HSE06 predicts that tetragonal BaCs<sub>2</sub>I<sub>4</sub> (space group I-42d) has a theoretical E<sub>gap</sub> of 4.63 eV.
GW (G0W0 from r2SCAN) predicts that Sr5V3O12F (space group P63/m) has a theoretical E<sub>gap</sub> of 6.86 eV.
r2SCAN+rVV10 gives monoclinic Ni<sub>3</sub>CoScAs<sub>4</sub> (space group P2<sub>1</sub>/m) a theoretical E<sub>gap</sub> of 0.00 eV.
HSE06 predicts that rhombohedral GeSi<sub>2</sub>Te<sub>3</sub> (space group R3m) has a theoretical E<sub>gap</sub> of 0.00 eV.
HSE06 gives hexagonal LiBC (space group P6<sub>3</sub>/mmc) a theoretical E<sub>gap</sub> of 1.62 eV.
r2SCAN+U predicts that monoclinic Cr<sub>3</sub>Mg<sub>2</sub>Cu<sub>2</sub>Li<sub>3</sub>O<sub>10</sub> (space group C2/m) has a theoretical E<sub>gap</sub> of 1.10 eV.
r2SCAN+rVV10 gives rhombohedral Ge<sub>3</sub>S<sub>5</sub> (space group R-3m) a theoretical E<sub>gap</sub> of 0.00 eV.
r2SCAN+rVV10 predicts that monoclinic Co<sub>2</sub>BiYSe<sub>5</sub> (space group P2<sub>1</sub>/m) has a theoretical E<sub>gap</sub> of 0.97 eV.
HSE06 gives Tl2SrAs2O7 (space group C2) a theoretical E<sub>gap</sub> of 4.66 eV.
optB86b-vdW gives rhombohedral Ga<sub>2</sub>GeSi<sub>2</sub>Te<sub>3</sub> (space group R3m) a theoretical E<sub>gap</sub> of 0.12 eV.
evGW0 gives monoclinic TaMgLaCaO<sub>6</sub> (space group P2<sub>1</sub>) a theoretical E<sub>gap</sub> of 7.38 eV.
r2SCAN+U+rVV10 predicts that monoclinic Co<sub>2</sub>ClF<sub>3</sub> (space group P2/m) has a theoretical E<sub>gap</sub> of 3.12 eV.
Experimentally, BeTe (F-43m) has a band gap of 2.8 eV (indirect). r2SCAN+rVV10 gives BeTe (space group F-43m) a theoretical E<sub>gap</sub> of 2.29 eV.
r2SCAN gives monoclinic Pd<sub>3</sub>B<sub>2</sub> (space group P2<sub>1</sub>/c) a theoretical E<sub>gap</sub> of 0.00 eV.
HSE06 gives orthorhombic SnCs<sub>4</sub>Ge<sub>8</sub> (space group Pmn2<sub>1</sub>) a theoretical E<sub>gap</sub> of 2.13 eV.
HSE06 gives CmTeI (space group Pmmn) a theoretical E<sub>gap</sub> of 2.28 eV.
HSE06 predicts that La2NI3 (space group P-1) has a theoretical E<sub>gap</sub> of 3.64 eV.
r2SCAN gives hexagonal Ga<sub>2</sub>Ni<sub>3</sub>Ge (space group P-6m2) a theoretical E<sub>gap</sub> of 0.00 eV.
HSE06 gives TlRuO4 (space group P21/c) a theoretical E<sub>gap</sub> of 1.76 eV.
r2SCAN+rVV10 predicts that monoclinic GeV<sub>3</sub>OS<sub>4</sub> (space group C2/m) has a theoretical E<sub>gap</sub> of 0.09 eV.
HSE06 predicts that cubic AlFe<sub>3</sub>N<sub>4</sub> (space group P-43m) has a theoretical E<sub>gap</sub> of 1.94 eV.
r2SCAN gives La2MnIrN4 (space group C2/m) a theoretical E<sub>gap</sub> of 0.00 eV.
Experiment gives BiS2 (monoclinic high-pressure phase, C2/m) a band gap of 1.1 eV (powder, UV-Vis-NIR spectroscopy). G0W0 with spin-orbit coupling predicts that orthorhombic BiS<sub>2</sub> (space group Cmc2<sub>1</sub>) has a theoretical E<sub>gap</sub> of 1.05 eV.
HSE06 gives tetragonal Hg<sub>8</sub>Pd<sub>5</sub>Te<sub>2</sub> (space group P-4m2) a theoretical E<sub>gap</sub> of 0.00 eV.